Mo1 Se2, 2D form
functional: WC
computed smallest direct gap: 1.552 eV

rhombohedral Al1 O3 Y1 in R32, (0001) plane strained biaxially by -1%
functional: MS2
computed smallest direct gap: 4.865 eV

rhombohedral Cr2 S3 in R-3
functional: HSE06
computed smallest direct gap: 1.269 eV
largest spin moment on one atom: 2.606 μB
experimental value: band gap = 0.98 eV (powder, UV-Vis absorption), ordered moment = 1.82 μB (β, for Cr, 4.2 K, Cr III site)

orthorhombic Hf1 O4 Si1 in Cmmm, (100) plane strained biaxially by -2.4%
functional: PBE
computed smallest direct gap: 1.727 eV